DFT results

## Mg3HgTe4 in P-43m
PBEsol results
V/N: 33.6 Å^3/atom

## hexagonal Mn3Ir in P6_3/mmc
PBEsol results
V/N: 11.3 Å^3/atom

## Na2SO4 in Cmcm
PET-MAD-S 1.6 (machine-learned potential) results
V/N: 12.3 Å^3/atom
experiment: volume 12.57 Å³/atom (diffraction)

## cubic Ti4C3N in Pm-3m
GFN1-xTB (tight binding) results
V/N: 9.7 Å^3/atom

## monoclinic GeSiN2O in P2_1
SevenNet-l3i5 (machine-learned potential) results
V/N: 13.1 Å^3/atom

## monoclinic ReWS2Se2 in Pm
PBE+D3(BJ) results
V/N: 18.2 Å^3/atom

## cubic RbZnH3 in Pm-3m
PET-MAD-S 1.6 (machine-learned potential) results
V/N: 12.1 Å^3/atom

## γ-Ge3N4 in Fd-3m
PBEsol results
V/N: 10.0 Å^3/atom

## monoclinic TiGeO4 in P2_1/c
CHGNet 0.3.0 (machine-learned potential) results
V/N: 10.2 Å^3/atom

## BaCa2Sb2 in P-3m1
LDA results
V/N: 36.6 Å^3/atom

## monoclinic Pb4Si4C5Ge3 in Pm
r2SCAN results
V/N: 18.4 Å^3/atom

## monoclinic In3GaSe3S in Pm
PBE+D3(BJ) results
V/N: 27.2 Å^3/atom